First-principles data

As measured, AgCa (Cmcm) has a volume of 27.05 Å³/atom (diffraction). Within r²SCAN, AgCa (Cmcm) is found to have a cell volume per atom of 27 Å³ per atom.
ordered Hg0.5Zn0.5S0.5Se0.5 (P3m1) was studied in PET-OMat-S (machine-learned potential), where its cell volume per atom equals 25 Å³ per atom.